First-principles data

HSE06@PBE predicts that hafnium germanate (100) (Cmmm, orthorhombic) (13.1 Å film) has an E_vac − E_VBM of 9.2 eV. DFT-PBEsol gives In4 Pb1 Sn3 (I-42m, tetragonal) an electronic density of states near the Fermi level (within about 0.4 eV) of 0.533 states/eV per atom and an InSn–InPb mixing energy (I-4m2 endmembers as reference) of -0.992 meV atom⁻¹. DFT (r2SCAN) gives a freestanding sheet of zirconium ditelluride (P-3m1, trigonal) (1 layer) an electronic density of states near the Fermi level (within about 0.2 eV) of 0.285 states/eV per atom. DFT (LDA) gives Si at the Ga position (Si_Ga) in Al3 Ga1 O6 (R3, rhombohedral) (1 in 4) an a-axis lattice constant of 4.793 angstrom, a unit-cell parameter c of 13.00 angstrom, a mean dopant–neighbour distance over the 6 closest atoms of 1.829 angstrom and a change in average atomic volume of 0.430 %. DFT-PBE predicts that Al3 Au1 Co1 (11-20) (P3m1, trigonal) (6.1 Å film) (remark: doubtful: it includes the strain energy of another functional's geometry) has a surface energy σ of 1.5 J/m². RPBE predicts that a neutral Au vacancy in AuSb2 (Pa-3) (24-atom cell, Au-rich) (remark: doubtful: it includes the strain energy of another functional's geometry) has an E_form of 0.8 eV. DFT (LDA) predicts that a freestanding sheet of Bi1 S1 Sb1 Te2 (R3m, rhombohedral) (1 layer) (remark: doubtful) has an E_vac − E_VBM of 5.2 eV. DFT-PBE predicts that Hg at the Zn position (Hg_Zn) (next to 4 S) in S4 Se1 Zn5 (I-4, tetragonal) (1 in 15) has an a-axis lattice constant of 8.756 angstrom, a unit-cell parameter c of 5.538 angstrom, a mean dopant–neighbour distance over the 4 closest atoms of 2.563 angstrom and a change in average atomic volume of 1.859 %. PET-MAD-S 1.6+D3(BJ) (machine-learned potential) predicts that a neutral Cl vacancy defect (Vac_Cl) (next to 3 W) in Cl2 Mo1 P2 W1 (P3m1, trigonal) (under +2.25% of biaxial strain in the (0001) plane, 24-atom cell, from the pure elements) has an E_form of 3.1 eV. DFT (r2SCAN) predicts that a neutral vanadium vacancy defect (Va_V) in Al1 O4 V2 (I41/amd, tetragonal) (28-atom cell) has an electronic density of states near the Fermi level (within about 0.4 eV) of 0.219 states/eV per atom, a spin polarisation in the vicinity of the Fermi level of 8.70 %, a net spin magnetic moment per cell of 1.046 Bohr magnetons and a maximum site-projected spin moment of 1.805 Bohr magnetons. DFT (r2SCAN) predicts that Ge1 Mn1 Pd1 (10-10) (P-62m, hexagonal) (10.2 Å film) has a work function Φ of 4.5 eV. DFT-PBE gives Cr1 N2 Zr1 (P-6m2, hexagonal) a magnetic moment of 0.4 μB per atom. HSEsol gives As2 Cr1 Cs1 Te7 (C2, monoclinic) a magnetic moment of 0.3 μB per atom. DFT-PBE predicts that Ag2 Cd1 (001) (Immm, orthorhombic) (9.0 Å film) has a ⟨dNN⟩ of 2.888 angstrom, a height difference between the highest and lowest nuclei in the film of 7.267 angstrom and a min. internuclear distance of 2.882 angstrom. DFT (r2SCAN) gives Al3 Co1 Ni2 (10-10) (P-3m1, trigonal) (3.5 Å film) an electronic density of states near the Fermi level (within about 0.2 eV) of 0.554 states/eV per atom. DFT-PBE predicts that Heusler LiAg2Sn (remark: doubtful: it includes the strain energy of another functional's geometry) has a heat of formation of -0.2 eV per atom. PET-OMat-S (machine-learned potential) predicts that the (110) surface of B2 LuAu (Pm-3m) (14.8 Å film) has a surface energy σ of 0.9 J/m². DFT-PBE predicts that the (110) surface of HfTiSi4 (F222) (4.2 Å film) (remark: doubtful: it includes the strain energy of another functional's geometry) has a surface energy σ of 1.8 J/m². LAK predicts that a neutral F interstitial in ceria (CeO2) (Fm-3m) (24-atom cell) has a net spin magnetic moment per cell of 0.999 Bohr magnetons and a maximum site-projected spin moment of 0.086 Bohr magnetons. DFT (LDA) gives Co1 Fe1 Ni1 Pt1 (110) (P4mm, tetragonal) (3.7 Å film) a work function Φ of 5.4 eV. DFT-PBEsol gives Pt2 S1 Te1 (010) (P21/m, monoclinic) (3.8 Å film) a computed band gap Eg of 0.0 eV. DFT-PBEsol predicts that B1 In1 N1 P1 (11-20) (R3m, rhombohedral) (8.5 Å film) has a computed band gap Eg of 0.2 eV. DFT-PBEsol predicts that the (010) surface plane of demicheleite-(I) (bismuth sulfide iodide) (8.3 Å film) has an electron affinity of 4.1 eV. As measured, BiSI (Pnma) has an electron affinity of 4.3 eV (film, nanostructure, UPS ionisation energy minus optical gap). SevenNet-0 (machine-learned potential) gives Al1 Cu2 Ga1 O4 (Pnnm, orthorhombic) a heat of formation of -1.7 eV per atom.